Relaxed structures from a DFT study of K on Si's site in GeSi (F-43m)

They can include metastable forms and reference structures, such as a clean host or a free molecule. Learned potentials proposed many of the starting structures, and made any amorphous part.

A periodic cell (Ge27KSi26, charge -3), relaxed in r2SCAN:
54
Lattice="-8.3202 0 8.3202 0 8.3202 8.3202 -8.3202 8.3202 0" pbc="T T T"
Ge -2.843 5.558 2.767
Ge -0.699 3.424 3.519
Si -6.864 6.953 4.069
Si -9.671 9.562 4.121
Si -4.123 4.1 4.197
Ge -5.554 5.556 5.476
Ge -8.284 8.22 5.523
Ge -11.103 10.89 5.54
Ge -5.521 11.01 5.52
Ge -8.302 13.876 5.633
Si -6.939 4.189 6.862
Si -9.703 6.891 6.94
Si -4.129 6.894 6.914
Si -6.944 9.661 6.922
Si -9.758 12.418 6.881
Si -12.523 9.56 6.969
Ge -4.801 3.427 7.616
Ge -8.325 5.499 8.315
Ge -5.527 8.275 8.308
Ge -2.721 11.005 8.317
Ge -8.339 11.061 8.302
Ge -5.537 13.826 8.326
Ge -11.006 13.879 8.337
Ge -11.12 8.221 8.359
Ge -16.372 8.452 8.584
Si -9.594 15.276 9.645
Si -9.777 4.189 9.7
Si -6.924 6.897 9.716
Si -9.719 9.662 9.698
Si -4.135 9.652 9.726
K -15.234 11.014 9.724
Si -6.931 12.43 9.708
Si -12.386 12.528 9.748
Si -12.575 6.954 9.781
Ge -14.106 8.446 10.859
Ge -8.332 8.276 11.113
Ge -11.118 11.014 11.12
Ge -5.529 11.049 11.11
Ge -13.834 13.836 11.127
Ge -8.312 13.827 11.101
Ge -11.055 16.526 11.062
Si -12.555 9.544 12.403
Si -9.723 6.894 12.511
Si -6.912 9.653 12.504
Si -9.681 12.402 12.483
Si -12.459 15.21 12.5
Si -15.213 12.526 12.575
Ge -11.084 8.337 13.875
Ge -8.321 11.005 13.918
Ge -11.08 13.784 13.88
Ge -13.899 16.525 13.904
Si -12.478 12.399 15.277
Si -9.606 9.537 15.353
Si -15.313 15.272 15.363

A periodic cell (Ge27KSi26, charge -2, atomic moments summing to 0.5 μB), relaxed in r2SCAN:
54
Lattice="-8.3202 0 8.3202 0 8.3202 8.3202 -8.3202 8.3202 0" pbc="T T T"
Ge -0.79 3.477 3.578
Si -4.169 4.158 4.149
Si -6.877 6.91 4.076
Si -9.663 9.547 4.097
Ge -11.001 11.073 5.443
Ge -5.571 5.53 5.521
Ge -8.282 8.207 5.523
Ge -5.546 11.014 5.507
Si -12.348 9.6 6.794
Si -6.877 4.084 6.898
Si -9.678 6.837 6.919
Si -4.143 6.891 6.914
Si -6.944 9.656 6.913
Si -9.696 12.473 6.924
Ge -13.596 11.05 8.063
Ge -8.292 5.449 8.317
Ge -11.076 8.228 8.3
Ge -5.539 8.269 8.307
Ge -2.73 11.012 8.328
Ge -8.323 11.051 8.309
Ge -11.066 13.841 8.332
Ge -5.53 13.821 8.303
Ge -16.409 8.4 8.581
Si -9.63 15.215 9.649
Si -9.848 4.249 9.722
Si -6.924 6.877 9.702
Si -12.601 7.011 9.706
Si -9.707 9.647 9.687
Si -4.145 9.652 9.718
Si -12.431 12.402 9.659
Si -6.927 12.442 9.7
K -15.582 10.91 9.971
Ge -14.142 8.432 10.853
Ge -11.076 16.513 11.045
Ge -11.223 5.661 11.068
Ge -8.321 8.261 11.095
Ge -11.125 10.98 11.102
Ge -5.541 11.046 11.097
Ge -13.852 13.766 11.059
Ge -8.33 13.796 11.108
Si -12.586 9.541 12.389
Si -9.743 6.934 12.511
Si -6.914 9.643 12.484
Si -9.69 12.354 12.475
Si -12.46 15.148 12.452
Si -15.256 12.56 12.603
Ge -13.844 16.542 13.847
Ge -11.107 8.357 13.88
Ge -8.317 10.979 13.911
Ge -11.075 13.753 13.857
Ge -16.616 13.966 13.972
Si -12.478 12.389 15.257
Si -9.612 9.538 15.365
Si -15.254 15.315 15.355

A periodic cell (Ge27KSi26, atomic moments summing to 0.5 μB), relaxed in r2SCAN with forces of up to 0.10 eV/Å left:
54
Lattice="-8.3202 0 8.3202 0 8.3202 8.3202 -8.3202 8.3202 0" pbc="T T T"
Ge -5.503 5.527 0.032
Ge -5.517 2.748 2.781
Ge -8.257 5.514 2.835
Ge -8.235 11.016 2.816
Ge -11.079 8.34 2.858
Si -4.122 4.154 4.141
Si -6.867 6.999 4.118
Si -9.632 9.696 4.203
Ge -5.53 5.572 5.476
Ge -11.038 11.104 5.538
Ge -8.29 2.727 5.562
Ge -11.06 5.523 5.598
Ge -13.862 8.326 5.616
Ge -8.278 8.274 5.579
Si -6.895 4.216 6.887
Si -4.143 6.93 6.896
Si -6.895 9.693 6.938
Si -9.636 12.476 6.927
Si -9.674 6.916 6.981
Si -12.396 9.706 6.96
Ge -0.669 7.615 7.747
Ge -5.102 3.199 8.093
Ge -5.512 8.294 8.321
Ge -2.739 11.049 8.327
Ge -8.279 11.071 8.329
Ge -10.979 13.941 8.282
Ge -8.285 5.511 8.356
Ge -11.072 8.284 8.382
K -7.218 1.391 8.55
Si -9.636 4.079 9.735
Si -6.89 6.918 9.716
Si -9.669 9.7 9.72
Si -4.13 9.677 9.722
Si -6.906 12.465 9.721
Si -12.532 6.981 9.773
Si -12.345 12.564 9.808
Si -9.666 15.262 9.866
Ge -14.082 8.471 10.918
Ge -11.083 5.522 11.031
Ge -8.295 8.286 11.1
Ge -11.053 11.051 11.131
Ge -13.82 13.889 11.134
Si -9.705 6.889 12.449
Si -12.585 9.654 12.353
Si -15.184 12.418 12.443
Si -6.903 9.679 12.485
Si -9.676 12.464 12.518
Si -12.448 15.265 12.561
Ge -11.19 8.304 13.714
Ge -16.591 13.798 13.781
Ge -13.815 11.055 13.863
Si -9.837 9.646 15.128
Si -15.241 15.136 15.221
Si -12.456 12.447 15.277

A periodic cell (Ge64KSi63, atomic moments summing to 0.5 μB), relaxed in r2SCAN:
128
Lattice="-11.0936 0 11.0936 0 11.0936 11.0936 -11.0936 11.0936 0" pbc="T T T"
Ge -2.77 2.769 0.006
Ge -8.312 8.338 0.028
Ge -2.789 0.031 2.813
Ge -11.055 8.316 2.818
Ge -11.069 13.857 2.83
Si -4.153 4.164 4.14
Si -6.937 6.948 4.142
Si -9.654 9.768 4.129
Si -12.453 12.485 4.177
Ge -2.762 2.786 5.534
Ge -5.547 5.553 5.52
Ge -8.328 8.346 5.514
Ge -13.866 8.326 5.553
Ge -11.081 11.078 5.551
Si -6.935 4.168 6.907
Si -4.162 6.935 6.918
Si -9.718 6.979 6.89
Si -12.482 9.716 6.94
Si -6.939 9.716 6.914
Si -15.234 12.479 6.907
Si -9.706 12.49 6.924
Si -12.475 15.259 6.929
Ge -8.316 5.605 8.247
Ge -8.345 0.018 8.337
Ge -5.519 2.789 8.277
Ge -13.868 5.546 8.326
Ge -2.772 5.554 8.314
Ge -16.644 8.326 8.329
Ge -11.097 8.323 8.32
Ge -5.553 8.323 8.304
Ge -13.873 11.098 8.325
Ge -8.322 11.098 8.31
Ge -11.091 13.868 8.316
Si -9.699 4.243 9.642
Si -12.476 6.931 9.709
Si -6.939 6.946 9.697
Si -15.266 9.72 9.718
Si -9.707 9.715 9.699
Si -4.17 9.713 9.69
Si -17.972 12.478 9.685
Si -12.48 12.488 9.703
Si -6.935 12.487 9.695
Si -15.247 15.26 9.702
Si -9.71 15.263 9.699
Si -12.473 18.036 9.693
Ge -0.662 10.444 10.526
Ge -7.881 3.224 10.772
Ge -11.093 5.544 11.109
Ge -5.519 5.582 11.086
Ge -13.869 8.321 11.087
Ge -8.32 8.331 11.089
Ge -2.765 8.337 11.087
Ge -16.655 11.083 11.134
Ge -11.096 11.095 11.09
Ge -5.551 11.097 11.082
Ge -13.863 13.872 11.091
Ge -8.32 13.873 11.084
Ge -11.096 16.646 11.086
K -21.08 12.505 11.407
Si -12.446 4.125 12.505
Si -15.264 6.945 12.469
Si -9.7 6.943 12.475
Si -12.485 9.711 12.474
Si -6.93 9.716 12.476
Si -18.106 9.784 12.548
Si -15.252 12.493 12.475
Si -9.708 12.488 12.469
Si -4.165 12.478 12.476
Si -12.482 15.267 12.475
Si -6.938 15.259 12.474
Si -15.248 18.049 12.475
Si -9.714 18.034 12.476
Si -17.942 15.337 12.578
Si -12.513 20.77 12.593
Ge -13.871 5.548 13.835
Ge -16.671 8.338 13.829
Ge -19.599 11.263 13.754
Ge -8.331 5.582 13.899
Ge -11.093 8.324 13.856
Ge -5.539 8.332 13.865
Ge -13.872 11.094 13.86
Ge -8.323 11.1 13.858
Ge -16.628 13.836 13.904
Ge -11.097 13.87 13.856
Ge -5.548 13.869 13.857
Ge -8.325 16.644 13.86
Ge -13.868 16.654 13.86
Si -12.482 6.927 15.227
Si -15.277 9.708 15.228
Si -9.706 9.713 15.243
Si -18.099 12.439 15.195
Si -12.486 12.488 15.242
Si -6.935 12.486 15.244
Si -9.713 15.258 15.243
Si -20.791 15.24 15.257
Si -15.246 15.27 15.253
Si -12.481 18.032 15.259
Si -18.012 18.056 15.264
Si -15.262 20.81 15.27
Ge -11.096 5.534 16.611
Ge -13.88 8.316 16.605
Ge -8.315 8.338 16.638
Ge -16.689 11.105 16.581
Ge -11.101 11.094 16.624
Ge -5.562 11.098 16.644
Ge -19.393 13.86 16.635
Ge -13.868 13.873 16.634
Ge -8.326 13.869 16.626
Ge -16.639 16.645 16.645
Ge -11.096 16.637 16.639
Si -15.319 12.492 17.948
Si -12.493 9.7 17.993
Si -9.711 12.482 18.011
Si -18.029 15.259 18.029
Si -12.482 15.257 18.034
Si -20.785 17.994 17.969
Si -15.254 18.035 18.032
Si -18.035 20.817 18.048
Ge -11.091 8.261 19.328
Ge -13.963 11.088 19.302
Ge -16.639 13.87 19.402
Ge -11.091 13.854 19.408
Ge -19.412 16.647 19.41
Si -12.614 12.464 20.689
Si -20.81 20.708 20.74
Si -15.252 15.251 20.801
Si -18.036 18.041 20.808
Ge -16.643 16.641 22.18

A periodic cell (Ge27KSi26, atomic moments summing to 0.5 μB), relaxed in r2SCAN with forces of up to 0.15 eV/Å left:
54
Lattice="-8.3202 0 8.3202 0 8.3202 8.3202 -8.3202 8.3202 0" pbc="T T T"
Ge -2.777 0.049 2.775
Ge -5.543 2.8 2.796
Ge -4.818 7.541 3.505
Si -9.672 9.744 4.124
Si -4.171 4.211 4.176
Si -6.975 6.85 4.264
Ge -2.784 2.815 5.548
Ge -11.114 5.575 5.538
Ge -8.331 8.348 5.537
Ge -5.549 0.058 5.556
Ge -8.318 2.822 5.56
Ge -5.567 5.518 5.637
Si -9.738 6.992 6.904
Si -4.167 7.003 6.917
Si -6.949 9.741 6.928
Si -9.715 12.522 6.934
Si -6.976 4.168 7.007
Si -12.535 9.763 6.983
Ge -0.536 7.83 7.796
Ge -11.11 2.823 8.336
Ge -8.355 5.612 8.302
Ge -2.828 5.56 8.309
Ge -11.107 8.36 8.296
Ge -5.56 8.357 8.32
Ge -8.34 11.12 8.315
Ge -5.543 13.843 8.317
Ge -5.618 2.831 8.388
Si -12.426 6.902 9.64
Si -9.701 4.213 9.674
Si -6.951 6.976 9.703
Si -9.73 9.742 9.703
Si -4.172 9.746 9.707
Si -12.533 12.511 9.71
Si -6.942 12.482 9.715
Si -9.778 15.206 9.751
K -15.214 8.72 9.921
Ge -8.353 2.932 11.088
Ge -11.08 5.578 11.107
Ge -5.547 5.612 11.098
Ge -8.328 8.364 11.088
Ge -11.134 11.122 11.077
Ge -8.334 13.843 11.121
Si -12.518 9.749 12.448
Si -9.729 7.015 12.488
Si -6.951 9.747 12.488
Si -15.246 12.53 12.459
Si -9.749 12.479 12.485
Si -12.482 15.318 12.492
Ge -8.341 5.578 13.837
Ge -13.895 11.111 13.839
Ge -11.102 8.447 13.871
Si -12.495 12.482 15.22
Si -15.214 15.228 15.205
Si -9.718 9.82 15.263

A periodic cell (Ge27KSi26, atomic moments summing to 0.5 μB), relaxed in r2SCAN with forces of up to 0.15 eV/Å left:
54
Lattice="-8.3202 0 8.3202 0 8.3202 8.3202 -8.3202 8.3202 0" pbc="T T T"
Ge -0.223 2.907 2.814
Ge -4.848 7.6 3.488
Si -4.212 4.205 4.107
Si -7.037 6.983 4.134
Si -9.798 9.723 4.121
Ge -2.821 2.835 5.507
Ge -5.575 5.617 5.49
Ge -8.394 8.372 5.518
Ge -5.56 11.073 5.521
Si -7.055 4.24 6.854
Si -9.777 6.976 6.881
Si -4.156 6.95 6.923
Si -12.525 9.709 6.862
Si -6.964 9.71 6.91
Si -9.719 12.492 6.914
Ge -5.343 3.146 7.931
Ge -8.386 5.598 8.281
Ge -2.722 5.606 8.313
Ge -5.57 8.324 8.293
Ge -11.137 8.362 8.288
Ge -8.336 11.106 8.299
Ge -16.432 8.465 8.528
Si -9.76 4.201 9.633
Si -12.497 6.932 9.633
Si -6.969 6.947 9.67
Si -9.719 9.715 9.679
Si -4.193 9.728 9.676
Si -12.444 12.54 9.687
Si -6.957 12.504 9.684
Si -9.668 15.342 9.666
K -14.321 9.866 10.305
Ge -2.825 8.314 11.049
Ge -5.598 5.542 11.052
Ge -11.118 5.582 11.06
Ge -8.347 8.319 11.077
Ge -11.099 11.082 11.084
Ge -5.582 11.102 11.063
Ge -8.362 13.881 11.061
Si -12.534 15.256 12.441
Si -9.712 6.932 12.482
Si -6.966 9.729 12.452
Si -15.288 12.469 12.456
Si -9.736 12.503 12.458
Si -12.32 9.687 12.638
Ge -5.613 8.309 13.831
Ge -8.369 11.079 13.847
Ge -11.146 13.874 13.83
Ge -16.631 13.879 13.873
Ge -10.944 8.329 14.008
Si -12.511 12.48 15.222
Si -15.317 15.312 15.283
Si -9.577 9.687 15.392
Ge -11.113 11.087 16.601
Ge -13.902 13.873 16.592

A periodic cell (Ge64KSi63, atomic moments summing to 0.5 μB), relaxed in r2SCAN:
128
Lattice="-11.0936 0 11.0936 0 11.0936 11.0936 -11.0936 11.0936 0" pbc="T T T"
Ge -5.544 2.781 2.776
Ge -8.314 5.559 2.78
Ge -0.17 2.896 2.869
Ge -7.712 10.444 3.439
Si -4.162 4.173 4.163
Si -6.927 6.953 4.159
Si -9.791 9.683 4.2
Si -12.519 12.478 4.164
Ge -8.318 2.781 5.548
Ge -11.089 5.559 5.549
Ge -13.866 8.327 5.548
Ge -5.545 0.005 5.553
Ge -2.778 2.791 5.556
Ge -5.546 5.562 5.551
Ge -8.323 8.328 5.56
Ge -11.118 11.126 5.567
Ge -8.32 13.861 5.556
Ge -5.425 11.085 5.665
Si -6.933 4.171 6.934
Si -9.709 6.948 6.938
Si -4.15 6.938 6.943
Si -12.491 9.721 6.943
Si -15.243 12.484 6.931
Si -12.465 15.261 6.938
Si -6.921 9.712 6.953
Si -9.702 12.482 6.95
Ge -5.521 2.789 8.308
Ge -13.866 5.553 8.323
Ge -8.316 5.585 8.301
Ge -16.643 8.325 8.327
Ge -11.091 8.333 8.318
Ge -5.533 8.324 8.338
Ge -13.865 11.103 8.336
Ge -8.308 11.098 8.335
Ge -11.084 13.875 8.331
Ge -13.848 16.648 8.328
Si -9.783 4.235 9.634
Si -6.927 6.942 9.721
Si -12.489 6.964 9.698
Si -15.263 9.722 9.712
Si -9.703 9.715 9.711
Si -4.141 9.717 9.721
Si -18.012 12.463 9.667
Si -12.471 12.491 9.716
Si -6.92 12.489 9.718
Si -15.235 15.26 9.715
Si -9.699 15.265 9.719
Si -12.467 18.041 9.716
Ge -8.037 3.149 10.713
Ge -16.635 5.555 11.096
Ge -11.114 5.585 11.101
Ge -13.866 8.335 11.095
Ge -8.315 8.331 11.102
Ge -16.641 11.112 11.111
Ge -11.085 11.101 11.103
Ge -5.535 11.099 11.104
Ge -13.854 13.874 11.106
Ge -8.309 13.876 11.101
Ge -11.086 16.649 11.104
Ge -16.574 16.694 11.099
Ge -13.829 19.445 11.109
Ge -22.033 11.255 11.262
Si -12.431 20.872 12.424
Si -12.515 4.183 12.457
Si -15.216 6.919 12.473
Si -9.704 6.945 12.481
Si -17.977 9.643 12.466
Si -12.473 9.715 12.484
Si -6.925 9.715 12.488
Si -15.234 12.481 12.49
Si -9.696 12.491 12.488
Si -4.153 12.494 12.487
Si -17.967 15.32 12.478
Si -12.469 15.264 12.492
Si -6.927 15.269 12.488
Si -9.7 18.04 12.489
Si -15.21 18.072 12.496
K -19.899 12.607 12.975
Ge -2.772 11.078 13.849
Ge -11.124 19.425 13.835
Ge -8.33 5.547 13.867
Ge -13.859 5.556 13.874
Ge -16.58 8.284 13.861
Ge -11.083 8.331 13.873
Ge -13.851 11.094 13.882
Ge -8.313 11.098 13.874
Ge -16.627 13.856 13.872
Ge -11.082 13.873 13.876
Ge -13.862 16.642 13.878
Ge -16.636 19.417 13.876
Si -12.463 6.939 15.258
Si -15.23 9.703 15.268
Si -9.698 9.715 15.264
Si -12.468 12.49 15.265
Si -6.927 12.492 15.259
Si -20.817 15.258 15.263
Si -15.254 15.259 15.262
Si -9.699 15.269 15.259
Si -18.026 18.025 15.254
Si -12.477 18.041 15.253
Si -15.252 20.81 15.256
Si -17.891 12.468 15.405
Ge -16.64 16.642 16.646
Ge -19.404 19.415 16.645
Ge -13.841 8.322 16.659
Ge -11.085 11.097 16.651
Ge -13.856 13.874 16.65
Ge -22.169 16.664 16.665
Si -9.7 12.494 18.03
Si -18.021 15.255 18.031
Si -12.475 15.27 18.026
Si -20.787 18.047 18.049
Si -15.252 18.037 18.031
Si -18.028 20.81 18.036
Si -12.459 9.713 18.053
Si -15.165 12.494 18.108
Ge -8.351 11.078 19.42
Ge -11.123 13.843 19.409
Ge -16.627 13.87 19.421
Ge -19.401 16.642 19.423
Ge -22.159 19.429 19.443
Ge -13.801 11.107 19.479
Si -15.252 15.261 20.807
Si -18.031 18.043 20.813
Si -12.405 12.437 20.882
Si -20.865 20.867 20.859
Ge -13.861 13.854 22.169
Ge -19.442 19.435 22.173

A periodic cell (Ge27KSi26, atomic moments summing to 0.5 μB), relaxed in r2SCAN:
54
Lattice="-8.3202 0 8.3202 0 8.3202 8.3202 -8.3202 8.3202 0" pbc="T T T"
Ge -0.553 3.147 3.337
Si -4.173 4.18 4.142
Si -6.907 6.966 4.069
Si -9.751 9.535 4.221
Ge -2.741 2.818 5.534
Ge -5.543 5.617 5.487
Ge -5.525 11.006 5.527
Ge -8.273 8.234 5.584
Si -6.909 4.179 6.83
Si -9.691 6.85 6.946
Si -4.127 6.944 6.914
Si -12.386 9.56 6.861
Si -6.928 9.681 6.947
Si -9.669 12.501 6.964
Ge -5.035 3.086 7.817
Ge -5.533 8.281 8.323
Ge -2.739 11.01 8.318
Ge -8.305 11.069 8.334
Ge -5.519 13.826 8.312
Ge -11.018 13.939 8.329
Ge -8.291 5.476 8.351
Ge -11.053 8.243 8.357
Ge -16.387 8.416 8.577
Si -9.825 4.196 9.734
Si -6.925 6.906 9.716
Si -12.578 6.987 9.722
Si -9.692 9.682 9.712
Si -4.156 9.68 9.719
K -15.272 10.989 9.745
Si -12.363 12.495 9.696
Si -6.923 12.472 9.715
Si -9.6 15.285 9.703
Ge -14.12 8.421 10.85
Ge -11.169 5.641 11.093
Ge -8.318 8.283 11.108
Ge -11.114 11.004 11.116
Ge -5.543 11.067 11.096
Ge -13.886 13.789 11.079
Ge -8.327 13.82 11.122
Ge -11.117 16.551 11.065
Si -12.582 9.561 12.38
Si -9.729 6.95 12.516
Si -6.92 9.68 12.484
Si -9.697 12.402 12.487
Si -12.48 15.164 12.479
Si -15.27 12.509 12.617
Ge -13.88 16.565 13.844
Ge -11.089 8.385 13.876
Ge -8.324 11.007 13.902
Ge -11.085 13.779 13.874
Ge -16.626 13.961 13.956
Si -12.474 12.406 15.263
Si -9.595 9.566 15.369
Si -15.246 15.303 15.364

A periodic cell (Ge27KSi26, charge +1), relaxed in HSE06:
54
Lattice="-8.3202 0 8.3202 0 8.3202 8.3202 -8.3202 8.3202 0" pbc="T T T"
Ge -2.835 5.622 2.796
Ge -0.518 3.131 3.298
Si -4.179 4.174 4.142
Si -6.942 6.946 4.082
Si -9.776 9.56 4.247
Ge -5.527 5.621 5.485
Ge -5.531 10.997 5.528
Ge -2.763 2.833 5.556
Ge -8.28 8.245 5.59
Ge -8.325 13.938 5.625
Si -6.918 4.195 6.826
Si -9.702 6.856 6.939
Si -4.125 6.952 6.915
Si -12.39 9.561 6.864
Si -6.929 9.68 6.951
Si -9.668 12.491 6.973
Ge -5.025 3.13 7.801
Ge -2.696 5.619 8.313
Ge -5.528 8.286 8.321
Ge -2.738 11.004 8.322
Ge -8.304 11.061 8.337
Ge -5.51 13.788 8.307
Ge -8.286 5.503 8.353
Ge -11.05 8.245 8.362
Ge -16.397 8.32 8.559
Si -9.813 4.196 9.721
Si -12.559 6.948 9.698
Si -6.925 6.928 9.716
Si -9.689 9.68 9.712
Si -4.159 9.683 9.719
K -15.237 10.945 9.725
Si -12.36 12.504 9.704
Si -6.924 12.461 9.714
Si -9.613 15.263 9.742
Ge -14.109 8.33 10.855
Ge -8.318 8.287 11.113
Ge -11.112 10.996 11.11
Ge -5.543 11.065 11.096
Ge -13.887 13.815 11.073
Ge -8.332 13.787 11.129
Ge -11.122 16.566 11.072
Si -12.592 9.57 12.369
Si -9.723 6.952 12.515
Si -6.919 9.683 12.481
Si -9.708 12.39 12.494
Si -12.472 15.171 12.487
Si -15.257 12.505 12.602
Ge -13.885 16.567 13.839
Ge -11.085 8.381 13.874
Ge -8.317 11.004 13.9
Ge -11.086 13.774 13.875
Si -12.466 12.39 15.253
Si -15.218 15.261 15.345
Si -9.584 9.577 15.375

A periodic cell (Ge27KSi26, net moment 1 μB), relaxed in HSE06:
54
Lattice="-8.3202 0 8.3202 0 8.3202 8.3202 -8.3202 8.3202 0" pbc="T T T"
Ge -0.508 3.091 3.293
Si -4.178 4.182 4.149
Si -6.915 6.985 4.062
Si -9.782 9.554 4.252
Ge -5.548 5.638 5.474
Ge -5.521 10.999 5.526
Ge -2.786 2.819 5.578
Ge -8.282 8.241 5.587
Si -6.91 4.196 6.811
Si -9.697 6.851 6.946
Si -4.126 6.949 6.912
Si -12.415 9.53 6.892
Si -6.93 9.684 6.948
Si -9.677 12.5 6.97
Ge -4.981 3.149 7.762
Ge -8.288 5.481 8.348
Ge -5.531 8.285 8.321
Ge -2.736 11.002 8.312
Ge -8.306 11.07 8.336
Ge -5.52 13.822 8.313
Ge -11.005 13.959 8.333
Ge -11.052 8.229 8.375
Ge -16.377 8.421 8.576
Si -9.811 4.183 9.726
Si -6.924 6.912 9.714
Si -12.574 6.968 9.737
Si -9.692 9.684 9.714
Si -4.158 9.685 9.719
K -15.216 10.998 9.69
Si -12.344 12.512 9.696
Si -6.927 12.477 9.716
Si -9.594 15.305 9.709
Ge -14.116 8.423 10.84
Ge -11.152 5.618 11.101
Ge -8.316 8.283 11.11
Ge -11.115 11.002 11.118
Ge -5.544 11.072 11.097
Ge -13.882 13.794 11.076
Ge -8.329 13.827 11.121
Ge -11.119 16.561 11.072
Si -12.58 9.552 12.378
Si -9.723 6.944 12.514
Si -6.919 9.684 12.483
Si -9.695 12.404 12.485
Si -12.478 15.166 12.483
Si -15.262 12.496 12.603
Ge -13.897 16.55 13.844
Ge -11.085 8.38 13.871
Ge -8.326 11.004 13.903
Ge -11.087 13.773 13.876
Ge -16.632 13.937 13.943
Si -12.476 12.401 15.265
Si -9.593 9.555 15.365
Si -15.261 15.286 15.361

A periodic cell (Ge27KSi26, charge -1), relaxed in HSE06:
54
Lattice="-8.3202 0 8.3202 0 8.3202 8.3202 -8.3202 8.3202 0" pbc="T T T"
Ge -2.829 5.596 2.775
Ge -0.486 3.046 3.272
Si -6.909 6.997 4.058
Si -4.17 4.169 4.166
Si -9.77 9.55 4.24
Ge -5.562 5.636 5.463
Ge -5.529 10.995 5.53
Ge -8.291 8.235 5.587
Ge -11.136 11.099 5.608
Ge -8.309 13.921 5.624
Si -6.902 4.193 6.807
Si -4.13 6.931 6.914
Si -12.463 9.502 6.939
Si -9.689 6.839 6.959
Si -6.938 9.675 6.954
Si -9.698 12.491 6.962
Ge -4.916 3.202 7.702
Ge -8.29 5.453 8.35
Ge -5.535 8.272 8.323
Ge -2.74 10.994 8.317
Ge -8.316 11.071 8.332
Ge -5.527 13.825 8.317
Ge -10.992 13.966 8.348
Ge -11.058 8.21 8.377
Ge -16.368 8.467 8.583
Si -9.805 4.167 9.733
Si -6.926 6.893 9.717
Si -9.692 9.671 9.709
Si -4.165 9.673 9.726
K -15.173 11.015 9.656
Si -12.336 12.518 9.687
Si -6.929 12.469 9.719
Si -9.587 15.324 9.698
Si -12.577 6.962 9.759
Ge -14.113 8.456 10.84
Ge -8.318 8.271 11.11
Ge -11.112 11.001 11.112
Ge -5.541 11.07 11.104
Ge -13.883 13.768 11.08
Ge -8.329 13.834 11.117
Ge -11.118 16.554 11.081
Si -12.573 9.547 12.386
Si -9.725 6.927 12.513
Si -6.914 9.669 12.484
Si -9.696 12.405 12.488
Si -12.491 15.155 12.477
Si -15.275 12.486 12.6
Ge -11.09 8.367 13.872
Ge -8.321 10.998 13.902
Ge -11.087 13.779 13.878
Ge -13.901 16.529 13.854
Si -12.476 12.399 15.265
Si -9.599 9.545 15.36
Si -15.288 15.285 15.368

A periodic cell (Ge27KSi26, charge -2, net moment 1 μB), relaxed in HSE06:
54
Lattice="-8.3202 0 8.3202 0 8.3202 8.3202 -8.3202 8.3202 0" pbc="T T T"
Ge -2.853 5.577 2.759
Ge -0.648 3.309 3.437
Si -6.881 6.959 4.055
Si -9.689 9.539 4.136
Si -4.138 4.117 4.179
Ge -5.558 5.573 5.465
Ge -8.284 8.216 5.543
Ge -11.095 10.963 5.539
Ge -5.528 10.995 5.516
Ge -8.308 13.898 5.629
Si -6.938 4.184 6.828
Si -9.702 6.866 6.935
Si -4.139 6.897 6.909
Si -12.498 9.537 6.946
Si -6.945 9.662 6.928
Si -9.734 12.436 6.9
Ge -4.894 3.296 7.676
Ge -8.317 5.478 8.32
Ge -5.536 8.268 8.307
Ge -2.735 10.991 8.307
Ge -8.331 11.06 8.306
Ge -5.537 13.821 8.311
Ge -11.007 13.899 8.326
Ge -11.093 8.216 8.356
Ge -16.374 8.454 8.58
Si -9.807 4.187 9.699
Si -6.929 6.89 9.707
Si -9.707 9.662 9.693
Si -4.154 9.656 9.718
K -15.249 11.015 9.718
Si -6.933 12.443 9.704
Si -12.369 12.515 9.716
Si -9.596 15.282 9.652
Si -12.584 6.961 9.756
Ge -14.122 8.446 10.837
Ge -8.328 8.267 11.101
Ge -11.12 10.995 11.108
Ge -5.536 11.054 11.1
Ge -13.859 13.803 11.096
Ge -8.325 13.821 11.1
Ge -11.086 16.528 11.053
Si -12.571 9.532 12.385
Si -9.726 6.898 12.499
Si -6.917 9.656 12.482
Si -9.695 12.396 12.477
Si -12.475 15.183 12.479
Si -15.241 12.515 12.588
Ge -11.094 8.331 13.863
Ge -8.331 10.988 13.9
Ge -11.089 13.777 13.868
Ge -13.901 16.528 13.869
Si -9.611 9.525 15.347
Si -12.48 12.396 15.262
Si -15.302 15.282 15.359

A periodic cell (Ge27KSi26, charge -3), relaxed in HSE06:
54
Lattice="-8.3202 0 8.3202 0 8.3202 8.3202 -8.3202 8.3202 0" pbc="T T T"
Ge -2.699 2.707 0.012
Ge -0.863 3.65 3.647
Si -6.845 6.935 4.075
Si -9.704 9.646 4.13
Si -4.152 4.162 4.173
Ge -5.587 5.512 5.535
Ge -8.286 8.245 5.493
Ge -11.089 11.015 5.529
Ge -8.271 2.681 5.61
Si -9.65 6.858 6.909
Si -4.126 6.881 6.908
Si -12.432 9.643 6.888
Si -6.93 9.67 6.897
Si -9.7 12.463 6.893
Si -6.801 4.038 6.981
Ge -8.262 5.46 8.301
Ge -11.063 8.242 8.284
Ge -5.52 8.279 8.291
Ge -13.803 10.837 8.343
Ge -8.316 11.059 8.294
Ge -11.056 13.81 8.332
Ge -16.4 8.305 8.495
Si -12.457 12.374 9.601
Si -9.631 15.203 9.629
Si -9.837 4.315 9.71
Si -6.905 6.895 9.697
Si -12.589 7.025 9.683
Si -9.696 9.66 9.682
Si -4.129 9.663 9.711
Si -6.918 12.444 9.696
K -15.957 10.649 10.08
Ge -14.12 8.457 10.811
Ge -13.803 13.776 11.02
Ge -11.04 16.543 11.045
Ge -11.233 5.686 11.078
Ge -8.303 8.282 11.092
Ge -11.111 11.011 11.087
Ge -5.519 11.059 11.098
Ge -8.308 13.812 11.11
Si -12.56 9.55 12.367
Si -12.437 15.169 12.431
Si -9.725 6.952 12.503
Si -6.892 9.653 12.487
Si -9.664 12.362 12.482
Si -15.223 12.549 12.505
Ge -13.855 11.027 13.795
Ge -11.056 13.775 13.85
Ge -13.816 16.548 13.847
Ge -11.098 8.367 13.877
Ge -16.604 13.919 13.912
Si -12.451 12.386 15.238
Si -15.232 15.26 15.288
Si -9.587 9.54 15.35
Ge -13.83 13.805 16.612
